First-principles data

compound & space group & method & volume [Å³ per atom] & expt. \\
\hline
MgHg4S4Se & R3m & HISS & 25.5 & - \\
Zn$_2$AgHf & Fm-3m & PET-OMat-S (machine-learned potential) & 16.8 & - \\
Ta$_3$S$_2$ & I4/mmm & vdW-DF-cx & 16.4 & Ta3S2 (Aem2): volume 18.05 Å³/atom (diffraction) \\
Al$_2$Ni & Fm-3m & DFT-LDA & 14.5 & - \\